Calculated properties

Compound & Symmetry & System & Functional & Result & observed \\
\hline
SnS2 & - & ultrathin sheet, isotropic in-plane strain of +3% & PBE+D3(BJ) & electron affinity (EA) 5.32 eV & - \\
Ga4PAs3 & R3m & - & GGA-PBEsol & hole effective mass mh* harmonically averaged over directions 0.104 mₑ & - \\
W2V2Se3Te5 & P3m1 & AFM stacking of FM (0001) layers & rev-vdW-DF2 & density of states within about 0.4 eV of the Fermi energy 0.396 states/eV per atom; largest single-site spin moment (m_max) 0.809 Bohr magnetons; energy relative to the ferromagnetically initialized configuration 0.04 meV per V atom & - \\
fcc Pd & - & at a pressure of 5 GPa & EAM (force field) & mean atomic volume 14.4 Å³ per atom & Pd (Fm-3m) at ambient pressure: volume = 14.75 Å³/atom (diffraction) \\
Na2FeCdAs2 & P-4m2 & spins alternating (110) planes & GGA-PBEsol & mean atomic volume 20.6 Å³ per atom & - \\
Cu6GaSn & Pmm2 & - & GGA-PBE & theoretical band gap 0.00 eV & - \\
fluorite-type CoSi2 & Fm-3m & biaxial ε∥ = -1%, (111) plane & r²SCAN & density of states within about 0.2 eV of the Fermi energy 0.317 states/eV per atom; Fermi-surface average of vF 7.938 10⁵ m/s; direction-averaged in-plane stress σip (positive for tension) -3.723 GPa & - \\
Ta2O5 & I4/mmm & - & GGA-PBEsol & mean atomic volume 18.9 Å³ per atom & Ta2O5 (Pmmm): volume = 12.73 Å³/atom (diffraction) \\